Calculated properties

1. MnCoGe (P63/mmc): PBEsol average DOS within approximately ±0.2 eV of the Fermi level 0.760 states/eV per atom, spin polarisation in the vicinity of the Fermi level -7.03 %, maximum site-projected spin moment 2.449 μB [expt.: ordered moment 2.4 μB (hexagonal Ni2In-type, for Mn, NMR)]
2. L10 PtFe (P4/mmm): vdW-DF-C09 average DOS within approximately ±0.2 eV of the Fermi level 0.675 states/eV per atom, avg. Fermi velocity v_F 4.993 10⁵ m/s, spin polarisation in the vicinity of the Fermi level -42.16 %, maximum site-projected spin moment 2.910 μB [expt.: ordered moment 2.8 μB (for Fe, by neutron diffraction, on a bulk sample)]
3. TiAl2 (No. 139): PBEsol average DOS within approximately ±0.2 eV of the Fermi level 0.533 states/eV per atom, avg. Fermi velocity v_F 4.496 10⁵ m/s
4. Ba2BiNbO6 (P4/mmm): WC average DOS within approximately ±0.2 eV of the Fermi level 0.115 states/eV per atom